[DFT (PBE)] Ga2YN3 (P-3m1, No. 164): reciprocal of the direction-averaged inverse hole effective mass = 0.684 m0, arithmetic mean of the Voigt and Reuss shear moduli = 71.91 GPa, VRH-averaged elastic modulus E = 189.9 GPa, elastic stiffness coefficient c11 = 321.1 GPa, elastic stiffness coefficient c12 = 123.8 GPa
[SCAN] SnGeS2 (Cmc21, No. 36) (remark: doubtful): reciprocal of the direction-averaged inverse hole effective mass = 0.366 m0
[WC] SnGeO4 (Cmmm, No. 65), (010) in-plane biaxial strain of -3%: reciprocal of the direction-averaged inverse hole effective mass = 1.403 m0
[GLLB-SC] AlIn2P3 (P3m1, No. 156), under uniaxial strain of +1.6% in the [0001] direction: reciprocal of the direction-averaged inverse hole effective mass = 0.250 m0
[DFT (PBE)] geikielite (TiMgO3) (remark: doubtful): reciprocal of the direction-averaged inverse hole effective mass = 2.415 m0
[DFT (PBEsol)] anatase TiO2 (I41/amd), -1% biaxial strain in the (110) plane (remark: doubtful): reciprocal of the direction-averaged inverse hole effective mass = 1.384 m0; vs experiment: unstrained TiO2 (anatase, I41/amd): hole mass 0.8 m_e
[optB88-vdW] CdZnTe2 (P3m1, No. 156), -2.25% [11-20] uniaxial strain, lateral dimensions fixed: reciprocal of the direction-averaged inverse hole effective mass = 0.206 m0
[DFT (r2SCAN)] WMoS4 (Pm): reciprocal of the direction-averaged inverse hole effective mass = 0.639 m0
[optB88-vdW] HgPNI2 (Amm2, No. 38) (remark: doubtful): reciprocal of the direction-averaged inverse hole effective mass = 0.813 m0
[DFT (LDA)] In3GaSe4 (P3m1), +1% uniaxial strain along [0001]: reciprocal of the direction-averaged inverse hole effective mass = 0.115 m0, energy difference ΔE with respect to the unstrained lattice = 0.267 meV/atom, σ_uniaxial (tensile > 0) = 0.302 GPa
[DFT (LDA)] AlBN2 (Pmm2, No. 25), pressure: 4.5 GPa (remark: doubtful): reciprocal of the direction-averaged inverse hole effective mass = 1.077 m0
[DFT (PBE)] Al4AsSb3 (R3m, No. 160), (0001) in-plane biaxial strain of +2% (remark: doubtful: the gap is so narrow that the bands may be inverted): reciprocal of the direction-averaged inverse hole effective mass = 0.502 m0
[LAK] GaLiO2 (P4/mmm, No. 123), +1.6% [001] uniaxial strain, lateral dimensions fixed: reciprocal of the direction-averaged inverse hole effective mass = 1.281 m0, energy difference ΔE with respect to the unstrained lattice = 3.063 meV/atom, σ_uniaxial (tensile > 0) = 8.805 GPa
[PBE+D3(BJ)] AgCd2CCl (Imma), Ima2 order: reciprocal of the direction-averaged inverse hole effective mass = 1.129 m0
[PBE+D3(BJ)] Ga3InP4 (R3m, No. 160): reciprocal of the direction-averaged inverse hole effective mass = 0.217 m0
[DFT (PBE)] Al3P2As (P3m1, No. 156): reciprocal of the direction-averaged inverse hole effective mass = 0.309 m0, arithmetic mean of the Voigt and Reuss shear moduli = 44.57 GPa, VRH-averaged elastic modulus E = 112.1 GPa, elastic stiffness coefficient c11 = 145.0 GPa, elastic stiffness coefficient c12 = 47.87 GPa
[GLLB-SC] MgKCsSe2 (P-4m2, No. 115) (remark: doubtful): reciprocal of the direction-averaged inverse hole effective mass = 1.657 m0
[mBJ] MgCr2O4 (I41/amd), +1% biaxial strain in the (001) plane: reciprocal of the direction-averaged inverse hole effective mass = 2.496 m0, maximum atom-resolved spin moment = 2.739 μ_B; vs experiment: unstrained MgCr2O4 (I41/amd): ordered moment 1.63 μB (for Cr, neutron powder diffraction)
[rev-vdW-DF2] CdSnS2 (P-6m2, No. 187), at the lattice parameters of SnHgS2 (remark: doubtful: the gap is so narrow that the bands may be inverted): reciprocal of the direction-averaged inverse hole effective mass = 0.963 m0
[DFT (r2SCAN)] ScInMg2Al2O8 (Pm), at 3 GPa (remark: doubtful): reciprocal of the direction-averaged inverse hole effective mass = 3.227 m0
[rev-vdW-DF2] GeO, isolated sheet (remark: doubtful: it relaxed to a cell whose proportions differ from the given one's by over 8%): reciprocal of the direction-averaged inverse hole effective mass = 2.794 m0
[DFT (PBEsol)] ferroelectric orthorhombic HfO2, under uniaxial strain of +1% in the [100] direction: reciprocal of the direction-averaged inverse hole effective mass = 1.957 m0, energy difference ΔE with respect to the unstrained lattice = 1.109 meV/atom, σ_uniaxial (tensile > 0) = 3.183 GPa
[r²SCAN+rVV10] Sr2ZrPbO6 (P4mm), on the lattice of Sr2ZrTiO6 (remark: doubtful): reciprocal of the direction-averaged inverse hole effective mass = 0.587 m0
[TPSS] CaPbHf2O6 (P4/mmm) (remark: doubtful): reciprocal of the direction-averaged inverse hole effective mass = 1.820 m0
[DFT (PBE)] Hf2GeSiO8 (I-4), -1% biaxial strain in the (100) plane (remark: doubtful): reciprocal of the direction-averaged inverse hole effective mass = 1.408 m0
[RPBE] In3LiAs2Se2 (P-4m2, No. 115): reciprocal of the direction-averaged inverse hole effective mass = 0.172 m0
[DFT (PBE)] TiHfSr2O6 (Pmm2, No. 25) (remark: doubtful): reciprocal of the direction-averaged inverse hole effective mass = 1.324 m0
[DFT (LDA)] WSeTe (P63mc, No. 186), under uniaxial strain of +1% in the [11-20] direction: reciprocal of the direction-averaged inverse hole effective mass = 0.933 m0
[MS2] Mo4Se7S, isolated sheet, under an in-plane biaxial strain of +1%: reciprocal of the direction-averaged inverse hole effective mass = 0.594 m0
[DFT (PBEsol)] Pb2ZrSnO6 (P4/mmm), at 16 GPa: reciprocal of the direction-averaged inverse hole effective mass = 0.445 m0
[DFT (PBE)] Cr2AgK3O8 (P-3m1, No. 164), shear strain of +2.25% between the [0001] and [1-100] directions (remark: doubtful: the cell may not be fully relaxed): reciprocal of the direction-averaged inverse hole effective mass = 5.896 m0, energy difference ΔE with respect to the unstrained lattice = 0.198 meV/atom, shearing stress = 0.192 GPa
[PW91] Au8O3S (P-42m, No. 111), (001) in-plane biaxial strain of -0.8%: reciprocal of the direction-averaged inverse hole effective mass = 0.268 m0